CuSc3P2Te2 (#115) / HISS / cell volume per atom: 26.5 Å³/atom
ordered Cd0.6Zn0.4S0.8Se0.2 (#160), -0.5% uniaxial strain along [11-20] / r²SCAN+D3(BJ)-ATM / cell volume per atom: 23.3 Å³/atom
YFe2Ga2C (P4/mmm) / MACE-MPA-0 (machine-learned potential) / cell volume per atom: 13.9 Å³/atom
K2SCl4IBr (#79) / PET-MAD-S 1.6 (machine-learned potential) / cell volume per atom: 29.2 Å³/atom
Ca2PdAu (#225), -1% biaxial strain in the (110) plane / MS2 / cell volume per atom: 22.4 Å³/atom
ordered Hg0.5Zn0.5Te (#122), at 4.5 GPa / DFT-PBEsol / cell volume per atom: 28.6 Å³/atom
CaAl (#63) / DFT-r2SCAN (remark: doubtful: it relaxed to a cell whose proportions differ from the given one's by over 8%) / cell volume per atom: 27.9 Å³/atom
TaPd (#129), -0.8% uniaxial strain along [100] / DFT-PBEsol / cell volume per atom: 16.1 Å³/atom
Mg7ZnGe4 (P-43m) / DFT-r2SCAN / cell volume per atom: 21.0 Å³/atom
BaNiSn3 (#107) / DFT-r2SCAN / cell volume per atom: 25.6 Å³/atom
B2 CoAl / EAM (force field) / cell volume per atom: 13.1 Å³/atom
Pt5Au (#123) / DFT-r2SCAN / cell volume per atom: 15.6 Å³/atom
Al5N4P (#119) / r²SCAN-L / cell volume per atom: 11.9 Å³/atom
CsK2TlCl4 (#10), +2.4% biaxial strain in the (001) plane / DFT-HSE06 / cell volume per atom: 36.1 Å³/atom
TiPTe (#71) / DFT-PBEsol / cell volume per atom: 18.2 Å³/atom
YFI2 (#194) / r²SCAN+D3(BJ)-ATM / cell volume per atom: 28.3 Å³/atom
Na2HgBi (#63) / HISS / cell volume per atom: 29.0 Å³/atom
CrB-type VB (#63) / HISS / cell volume per atom: 8.7 Å³/atom [measured: volume 9.43 Å³/atom (diffraction)]
InAlO3 (#160) / DFT-PBEsol / cell volume per atom: 10.9 Å³/atom
WTiSi (#59) / DFT-r2SCAN / cell volume per atom: 15.4 Å³/atom
ordered AlAs0.25Sb0.75 (#115), +1% uniaxial strain along [100] / DFT-PBEsol / cell volume per atom: 27.8 Å³/atom
Li2ScO2F (#164) / DFT-PBEsol / cell volume per atom: 9.6 Å³/atom
Ca3V2O8 (C2/m) / DFT-r2SCAN / cell volume per atom: 12.9 Å³/atom
ordered Zr0.25Ti0.75S2 (#166), at 1.5 GPa / TM / cell volume per atom: 19.5 Å³/atom